Computed values

With r2SCAN, we obtain for trigonal K2BaMgP2O8 (P-3m1, No. 164) (-0.5% biaxial strain in the (0001) plane) a volume of 13.0 Å³ per atom.
Calculations on GaB2N2P (P3m1) (at 10 GPa) with LDA yield a volume of 9.1 Å³ per atom.
Calculations on tetragonal lithium indium diselenide (LiInSe2) (I4/mcm, No. 140) with CHGNet 0.3.0 (machine-learned potential) yield a volume of 23.5 Å³ per atom.
Calculations on OsPBi (Pmn21) with PBE (remark: doubtful) yield a density of states within about 0.2 eV of the Fermi level of 0.147 states/eV per atom.
Calculations on tetragonal TiTaRu2 (P4/mmm, No. 123) (+1% uniaxial strain along [001]) with SevenNet-l3i5 (machine-learned potential) yield a volume of 15.3 Å³ per atom.
Calculations on orthorhombic Co2PtAl (Pmmm, No. 47) with PET-OMat-S (machine-learned potential) yield a lowest optical phonon at the zone centre (negative if imaginary) of 119.6 cm⁻¹.
With r2SCAN, we obtain for Ru4Ir3 (R-3m) a calculated band gap of 0.00 eV.
With PBEsol, we obtain for monoclinic ordered Cd0.75Zn0.25Te0.5Se0.5 (Pm, No. 6) (-2.25% biaxial strain in the (001) plane) a mean electron mass of 0.06 electron masses.
Calculations on trigonal K1.5Na0.5CrO4 (-1% uniaxial strain along [0001]) with HSE06 yield a calculated smallest direct gap of 4.254 eV.
Calculations on In2S3 (R-3m) (+1% uniaxial strain along [1-100]) with PBE+D3(BJ) yield a calculated smallest direct gap of 0.973 eV. Experimentally, unstrained In2S3 (β, tetragonal, spinel type, I41/amd) has a smallest direct gap of 2.03 eV.
Calculations on tetragonal zinc germanium phosphide (ZnGeP2) (I-42d, No. 122) (on the lattice of CdGeP2) with PBE yield a calculated smallest direct gap of 0.601 eV. Experimentally, unstrained ZnGeP2 (I-42d) has a smallest direct gap of 2.39 eV (300 K, reflectance spectra).
With SCAN, we obtain for tetragonal RbCuO (I4/mmm, No. 139) (started as I-4m2) a calculated smallest direct gap of 1.573 eV.
With LDA, we obtain for cubic La3YAl4O12 (Im-3m, No. 229) a calculated smallest direct gap of 3.318 eV.
With PBEsol, we obtain for monoclinic Ga5AlSb6 (Cm, No. 8) an energy of formation of -0.12 eV per atom.
Calculations on monoclinic indium monoselenide (C2/m, No. 12) (+2.4% biaxial strain in the (001) plane) with PBE+D3(BJ) (remark: without LO-TO splitting) yield a top optical phonon of 201 cm⁻¹. As measured, unstrained InSe (gamma (layered), R3m) has a highest zone-centre phonon of 227 cm⁻¹ (Raman).
With PBEsol, we obtain for monoclinic ordered Sn0.5Ge0.5S (Cm, No. 8) (remark: doubtful) a shear modulus (Hill average) of 30.34 GPa, a Young's modulus (Hill average) of 75.56 GPa, a Poisson's ratio (Hill average) of 0.245, a longitudinal speed of sound in a polycrystal of 4.267 km/s, a transverse speed of sound in a polycrystal of 2.478 km/s and an elastic Debye temperature of 294.6 K.
With RPBE, we obtain for cubic Nb4AlTe8 (F-43m, No. 216) (remark: doubtful: it includes the strain energy of another functional's geometry) an energy of formation of -0.43 eV per atom.
With PBE, we obtain for monoclinic AuCu5Sn6 (C2/m, No. 12) a volume of 20.1 Å³ per atom.
With LDA, we obtain for a 2D slab of indium(III) chloride (InCl3) (remark: doubtful) a hole mass (harmonic mean over directions) of 1.366 m_e.
Calculations on monoclinic NaO3Cl (P2_1/m, No. 11) with PBEsol yield a volume of 13.9 Å³ per atom. When NaO3Cl (P21/c) is measured, the volume is 14.67 Å³/atom (diffraction).
With PBE, we obtain for rhombohedral CsLaS2 (R-3m, No. 166) (+3% biaxial strain in the (0001) plane) (remark: without LO-TO splitting) a top optical phonon of 226 cm⁻¹.
Calculations on monoclinic Ru2PtNi (P2/m, No. 10) (on the lattice of Fe2PtNi) with optB88-vdW yield a density of states within about 0.2 eV of the Fermi level of 1.395 states/eV per atom, a mean Fermi velocity of 3.308 10⁵ m/s and a largest spin moment on one atom of 0.000 μB.
Calculations on orthorhombic Fe2Co3Ni3 (Fmmm, No. 69) (-3% uniaxial strain along [010]) with PBEsol yield a volume of 10.5 Å³ per atom.
With PET-OMat-S (machine-learned potential), we obtain for trigonal Hf2CrN3 (P-3m1, No. 164) (+4.5% biaxial strain in the (0001) plane) an energy relative to the unstrained cell of 53.14 meV/atom and a mean in-plane stress, positive in tension of 17.85 GPa.